DFT results

vacancy-ordered double perovskite cesium tellurium iodide, r2SCAN+rVV10 optimized structure by HLE17 -> calculated bandgap 1.54 eV [observed: optical gap = 1.59 eV (UV-vis reflectance)]
higher manganese silicide Mn15Si26 by AM05 -> magnetic moment 0.00 Bohr magnetons per atom
CsCl-type cesium bromide (Pm-3m) by vdW-DF3-opt2 -> cell length a 4.248 angstrom [observed: a = 4.296 Å (CsCl type)]
rock-salt BaS (Fm-3m) by AM05 -> B_0 44 GPa [observed: bulk modulus = 55.1 GPa (diamond-anvil powder XRD)]
hexagonal Mn3Sn (P63/mmc) by BLYP -> c33 134 GPa, c44 43.6 GPa, c66 33.6 GPa [observed: C33 = 165.3 GPa (hexagonal kagome, antiferromagnetic, single crystal, 300 K, resonant ultrasound spectroscopy), C44 = 52 GPa (hexagonal kagome, antiferromagnetic, single crystal, 300 K, resonant ultrasound spectroscopy), C66 = 50.8 GPa (hexagonal kagome, antiferromagnetic, single crystal, 300 K, resonant ultrasound spectroscopy)]
rhombohedral boron carbide by DFT-LDA -> static ε_r 9.1 [observed: static permittivity = 10 (rhombohedral)]
EuB6 (Pm-3m) by r²SCAN -> c33 454 GPa, c44 73.0 GPa, c66 73.0 GPa [observed: C44 = 60 GPa (single crystal, 200 K, ultrasonic)]
RuO2 (P42/mnm) by optB88-vdW -> atomic volume 10.6 A^3/atom [observed: volume = 10.46 Å³/atom (diffraction)]
pyrite-type osmium disulfide (Pa-3) by HSE06, corrected for spin-orbit coupling -> E_f -0.52 eV atom⁻¹ [observed: formation enthalpy = -0.506 eV/atom (298 K)]
scheelite-type barium molybdate (I41/a) by revPBE -> atomic volume 17.9 A^3/atom [observed: volume = 16.67 Å³/atom (298 K, diffraction)]
monoclinic NaCeP2Se6 (P21/c) by optB86b-vdW -> Ce spin magnetic moment m_s 0.99 Bohr magnetons
ScOs2 (P63/mmc) by GGA-PBEsol -> cell length a 5.167 angstrom, c 8.445 angstrom [observed: a = 5.179, c = 8.484 Å (hexagonal Laves C14, MgZn2-type, 300 K, powder XRD)]
ErPt2 (Fd-3m) by MACE-MPA-0 (a learned potential that was trained on PBE), at its own relaxed structure and not DFT's -> atomic volume 18.7 A^3/atom [observed: volume = 18.11 Å³/atom (diffraction)]
orthorhombic perovskite terbium orthoferrite by r2SCAN+D4, with HSE06's ε∞ -> static ε_r 27.7 [observed: static permittivity = 22.6 (orthorhombic perovskite, single crystal, along b, 300 K, infrared reflectivity fit)]
CaMgSi (Pnma) by vdW-DF3-opt2 -> longitudinal acoustic velocity (v_L) 6.91 km s⁻¹, shear sound velocity 4.29 km s⁻¹, θ_Debye 499 K
monoclinic samarium oxide, r²SCAN-relaxed geometry by DD-RSH-CAM (remark: 4f levels left out) -> calculated bandgap 6.47 eV [observed: Sm2O3 (B-form, C2/m): optical gap = 5.04 eV (film, 298 K, UV absorption edge)]